According to GFN1-xTB (tight binding), Al2Ga4P3As3 in P1 (-1% uniaxial strain along [010]) has a volume of 22.5 Å³/atom. According to DFT (PBEsol), In2MnSnTe4 in I-42m (-1.6% biaxial strain in the (001) plane) has a volume of 28.6 Å³/atom. At the PBE+D3(BJ) level, BiSbNb2Cl16 in C2, #5 shows a volume of 28.7 Å³/atom. According to rev-vdW-DF2, ordered Hf0.8Zr0.2Se2 in P-3m1, #164 (-0.8% biaxial strain in the (0001) plane) has a volume of 24.9 Å³/atom. According to DFT (PBEsol), Al6PAs5 in Pm, #6 (-1.5% biaxial strain in the (001) plane) has a volume of 22.0 Å³/atom. According to r2SCAN+D3(BJ), Ag3Cu3Sn2 in Pm, #6 has a volume of 16.2 Å³/atom. According to r2SCAN meta-GGA, ordered Ba0.5Sr1.5AlNbO6 in I4mm, #107 has a volume of 12.2 Å³/atom. At the PET-OMAD-S (machine-learned potential) level, ordered Mg0.25Zn0.75O in R3m, #160 shows a volume of 11.8 Å³/atom. According to PET-MAD-S 1.6 (machine-learned potential), GaAlNAs in Pmm2, #25 has a volume of 16.1 Å³/atom. At the PET-OMat-S (machine-learned potential) level, PbSn in F-43m, #216 shows a volume of 40.2 Å³/atom. Measurements on unstrained NbN (P-6m2) find a volume of 10.44 Å³/atom (diffraction). At the r2SCAN meta-GGA level, WC-type niobium nitride (+2% uniaxial strain along [1-100]) shows a volume of 11.2 Å³/atom. In experiments on unstrained PbSe (Fm-3m), the volume is 28.45 Å³/atom (120 K, diffraction). At the WC level, B1 lead selenide (-1% uniaxial strain along [111]) shows a volume of 28.2 Å³/atom. At the MACE-MPA-0 (machine-learned potential) level, ZnSnSi2O7 in C2, #5 shows a volume of 11.7 Å³/atom. At the rev-vdW-DF2 level, Ti2Sn2S5Se3 in Pm shows a volume of 22.3 Å³/atom. At the DFT (PBE) level, FePd6In in P4/mmm, #123 shows a volume of 15.6 Å³/atom. According to r2SCAN meta-GGA, Ti5S8 in C2/m (+1.2% biaxial strain in the (001) plane) has a volume of 18.5 Å³/atom. At the MACE-MPA-0 (machine-learned potential) level, Fe12Pt3Pd in I4/mmm, #139 (-1% uniaxial strain along [001]) shows a volume of 13.1 Å³/atom. At the SevenNet-0 (machine-learned potential) level, NiZnTi2O6 in R3 shows a volume of 10.5 Å³/atom. At the r2SCAN meta-GGA level, C5Si in P3m1, #156 (+0.75% biaxial strain in the (0001) plane) shows a volume of 7.3 Å³/atom. At the DFT (PBEsol) level, ordered Zr0.5Ti0.5O2 in Pmn2_1, #31 (+0.8% biaxial strain in the (010) plane) shows a volume of 18.9 Å³/atom. According to MACE-MPA-0 (machine-learned potential), Pt3ZnO6 in Cmmm has a volume of 11.6 Å³/atom. Measurements on unstrained Ru (P63/mmc) find a volume of 13.55 Å³/atom (diffraction). According to PET-OMat-S (machine-learned potential), ruthenium (-2.4% biaxial strain in the (10-10) plane) has a volume of 13.3 Å³/atom. At the PET-OMat-S (machine-learned potential) level, MgCoTi2O6 in R3 shows a volume of 10.6 Å³/atom. In the lab, Pd3Mn (I4/mmm) shows a volume of 14.83 Å³/atom (diffraction). According to DFT (PBE), L12 Pd3Mn in Pm-3m has a volume of 15.1 Å³/atom. In the lab, ZrAl3 (I4/mmm) at ambient pressure shows a volume of 17.34 Å³/atom (diffraction). At the DFT (PBEsol) level, D023 zirconium trialuminide in I4/mmm, #139 (at 10 GPa) shows a volume of 15.8 Å³/atom. According to MACE-MPA-0 (machine-learned potential), chalcopyrite MgSiN2 in I-42d has a volume of 10.8 Å³/atom. At the SevenNet-l3i5 (machine-learned potential) level, ZrNb3C4 in R-3m, #166 shows a volume of 11.8 Å³/atom. Experiment gives Nb2O5 (C2/c) a volume of 11.91 Å³/atom (diffraction). At the r2SCAN meta-GGA level, niobium(V) oxide in P2/m, #10 shows a volume of 13.8 Å³/atom. At the PET-OMAD-S (machine-learned potential) level, Ga2AlN3 in P3m1, #156 shows a volume of 11.1 Å³/atom. When CdO (Fm-3m) is measured, the volume is 12.94 Å³/atom (diffraction). According to PBE+D3(BJ), wurtzite CdO in P63mc has a volume of 16.4 Å³/atom. At the DFT (PBE) level, TaSbSe5 in I4mm, #107 shows a volume of 48.3 Å³/atom. According to r2SCAN meta-GGA, cubic Rb3Bi (+0.75% uniaxial strain along [111]) has a volume of 45.8 Å³/atom.